MoSe4W, 2D sheet, uniaxial strain ε_yy = +0.75%, y in-plane and ⊥ shortest lattice vector by WC → IP 5.28 eV
palladium by LDA → compression modulus 227 GPa [expt.: bulk modulus 195 GPa]
LiInO2 (I41/amd), -1.2% biaxial strain in the (001) plane by HSE06@PBE → computed bandgap 3.28 eV [expt.: unstrained LiInO2 (tetragonal, I41/amd): band gap 4.0 eV (powder, UV-vis diffuse reflectance)]
LiNbO2 (P63/mmc), +3% biaxial strain in the (0001) plane by LDA (remark: without LO-TO splitting) → highest optical phonon frequency at Γ 683 cm⁻¹